First-principles data

Crystal & Symmetry & Case & Theory & Remark & Result & measured \\
\hline
IrMn$_2$Pd & C2/m & - & GGA-PBEsol & - & density of states N(E) averaged over approximately E$_F$ ± 0.4 eV 0.995 states/eV per atom; maximum local spin moment 3.006 μB & - \\
dyscrasite (Ag$_3$Sb) & Pmm2 & - & DFT-LDA & - & density of states N(E) averaged over approximately E$_F$ ± 0.2 eV 0.278 states/eV per atom; Fermi-surface average of v$_F$ 9.337 10⁵ m/s & - \\
Ga$_6$InN$_8$Sc & P$\bar{4}$2m & - & PET-MAD-S 1.6 (machine-learned potential) & - & lowest zone-center optical phonon frequency (negative if imaginary) 126.1 cm^-1 & - \\
CdSc2O4 & Fd-3m & - & MACE-MPA-0+D3(BJ) (machine-learned potential) & - & B$_0$ 144 GPa & - \\
CoMnO$_6$Sn$_2$ & R3 & -1.5% biaxial strain in the (0001) plane & GGA-PBE & not the ground state & cell volume per atom 12 Å3/atom & - \\
Sn & Ia-3 & - & revPBE+D3(BJ) & - & density of states N(E) averaged over approximately E$_F$ ± 0.2 eV 0.257 states/eV per atom & - \\
KO$_4$SrV & Pnma & +1.5% biaxial strain in the (100) plane & rSCAN & doubtful & electron band mass 5.48 m0 & - \\
scotlandite (O$_3$PbS) & - & +2.25% biaxial strain in the (010) plane, other dimensions held & GGA-PBEsol & - & computed energy band gap 3.2 eV & - \\
C₄HfNbW₂ & Pmm2 & - & MACE-MPA-0 (machine-learned potential) & without LO-TO splitting & highest-frequency Γ mode without LO–TO splitting 615 cm^-1 & - \\
CrHV & Cm & - & GGA-PBE & - & cell volume per atom 9 Å3/atom & - \\
MoNbSe$_4$ & P2$_1$/m & - & PBE+D3(BJ) & - & cell volume per atom 21 Å3/atom & - \\
SrRuO3 & I4/mcm & - & r²SCAN & - & density of states N(E) averaged over approximately E$_F$ ± 0.2 eV 0.250 states/eV per atom; spin polarisation in the vicinity of the Fermi level -85.83 %; maximum local spin moment 1.431 μB & SrRuO3 (Pnma): ordered moment = 1.4 μB (for Ru, neutron powder diffraction) \\